Computed values

Compound  Symmetry  Case  Functional  Volume per atom [Å3/atom]  measured
α-O2Se  -  3 GPa  PET-OMat-S+D3(BJ) (machine-learned potential)  13.7  O2Se (P42/mbc) at ambient pressure: volume = 14.58 Å³/atom (139 K, diffraction)
Ba4ZnO5  I4  -  MACE-MPA-0 (machine-learned potential)  20.0  -
BiCaNSr2  #123  -  r2SCAN meta-GGA  26.9  -
K2Ge2Br4ICl  Pm  -  DFT (PBEsol)  33.2  -
La4O7Pd  #12  -  HSE06 hybrid DFT  15.4  volume = 15.51 Å³/atom (diffraction)
ordered Si2.5Sn1.5C  #8  -  r2SCAN meta-GGA  18.8  -
Mg4PdCu2  R-3m  -  PET-OMat-S (machine-learned potential)  17.5  -
Zn3Hg2S4Te  Imm2  +0.8% biaxial strain in the (001) plane  PET-MAD-S 1.6 (machine-learned potential)  23.8  -
ordered TaW0.8Mo0.2  #123  +1.5% axial strain in the [110] direction  EAM (force field)  16.9  -
AlGa6La  #123  +2% axial strain in the [110] direction  DFT (PBEsol)  19.9  -
SrAu2Zn2  P4/nmm  -  MACE-MPA-0 (machine-learned potential)  22.1  -
CSi6Sn3  #44  +0.5% equibiaxial strain in (001)  r2SCAN meta-GGA  21.9  -
Y2Pt10Cd3Ga  Amm2  -  PET-OMat-S (machine-learned potential)  17.3  -
Cu2DySn2  #139  -  PET-OMat-S (machine-learned potential)  20.7  -
TaW7  #139  -  GFN1-xTB (tight binding)  16.6  -
NaLiSnF6  P312  -  OFR2  12.0  -
CoCuPt4Ru2  #123  -1.5% equibiaxial strain in (001)  PET-OMat-S (machine-learned potential)  14.0  -
Au6MgPt  #139  -  MACE-MPA-0 (machine-learned potential)  17.6  -
beta-PbO2  P42/mnm  -0.5% biaxial strain in the (110) plane  SCAN+rVV10  13.9  unstrained PbO2 (P42/mnm): volume = 13.88 Å³/atom (diffraction)
Ba2NiPtS6  #225  -  r2SCAN meta-GGA  21.4  -
ordered Cd0.25Hg0.75S  #160  +0.8% axial strain in the [1-100] direction  DFT (PBEsol)  25.4  -
Ge2Si3Sn2  #160  -  GFN1-xTB (tight binding)  25.5  -
Pb6SnS3Se4  Cm  -  DFT (PBEsol)  26.9  -
Ir6TiW  #187  -  DFT (PBEsol)  14.2  -
LuZnPO  R-3m  -  DFT (PBEsol)  15.5  -
Al3Co  #194  +0.75% axial strain in the [0001] direction  DFT (PBEsol)  13.8  -
SbNiF6  R-3  at 1.5 GPa  SevenNet-l3i5 (machine-learned potential)  13.9  -
Sn5S2Se2Te  R3m  +0.8% biaxial strain in the (10-10) plane  MACE-MPA-0 (machine-learned potential)  28.1  -
CaCl6Si  #148  -  DFT (PBEsol)  23.1  -
AgBiCuF8  #8  -  DFT (PBEsol)  15.1  -
AgCuSe4Y2  #12  C2/m ordering, 0% unlike pairs  DFT (PBEsol)  23.7  -
rock-salt HgO  Fm-3m  at 12 GPa  MS1  13.5  HgO (Imm2) at ambient pressure: volume = 16.13 Å³/atom (diffraction)